Simulation summary

1. Cl1 N3 S4 (space group No. 11): r2SCAN+D4 mean atomic volume 20.6 Å³ per atom
2. La(CO$_3$)F (lanthanum fluorocarbonate) (space group No. 189): PBE0 magnetic moment per atom 0.00 μB per atom
3. wurtz-stannite Cu$_2$HgSiS$_4$: DFT-r2SCAN ρ 5.23 g/cc, decomposition energy ΔE$_d$ (compound minus competing phases) -2 meV per atom, cohesive energy 3.59 eV/atom [experiment: density = 5.218 g/cm³ (wurtz-stannite, 300 K, X-ray)]
4. Sr2CaWO6 (space group I4/m): DFT-r2SCAN ρ 5.94 g/cc, decomposition energy ΔE$_d$ (compound minus competing phases) 17 meV per atom, cohesive energy 6.11 eV/atom
5. Ba1 In2 Ir1 (space group No. 63): DFT-PBE mean atomic volume 26.7 Å³ per atom [experiment: volume = 25.71 Å³/atom (diffraction)]
6. Br1 Ca1 Fe1 O2 (space group No. 129): r2SCAN+rVV10 largest local moment 3.63 Bohr magnetons, volume magnetization μ$_{0M}$ 0.00 T, energy of the lowest non-ferromagnetic order relative to the ferromagnetic state -120.9 meV per magnetic atom
7. cubic perovskite CsYbF$_3$ (space group No. 221): r2SCAN+rVV10 ρ 6.35 g/cc, decomposition energy ΔE$_d$ (compound minus competing phases) -4 meV per atom, cohesive energy 4.77 eV/atom
8. F5 K1 Ni1 V1 (space group No. 12): r2SCAN+rVV10 largest local moment 2.16 Bohr magnetons, volume magnetization μ$_{0M}$ 0.00 T, energy of the lowest non-ferromagnetic order relative to the ferromagnetic state -31 meV per magnetic atom
9. Cl2 Cs2 I2 Pb1 (space group No. 139): DFT-r2SCAN formation energy per atom -1.66 eV/atom
10. AgAlTe$_2$ (silver aluminum telluride) (space group No. 115): DFT-r2SCAN mean atomic volume 30.7 Å³ per atom [experiment: AgAlTe2 (I-42d): volume = 29.31 Å³/atom (diffraction)]
11. Hg3 S4 Tl2 (space group No. 15): DFT-r2SCAN ion-clamped dielectric constant (r²SCAN) 8.34
12. Cs2RbP7 (space group Cm): DFT-HSE06 calculated direct band gap 2.96 eV